How well do first-principles methods describe Er6Zn23 (Fm-3m)?

Volume
- calculated, r2SCAN: 16.7 Å³/atom
- expt.: 17.37 Å³/atom (diffraction)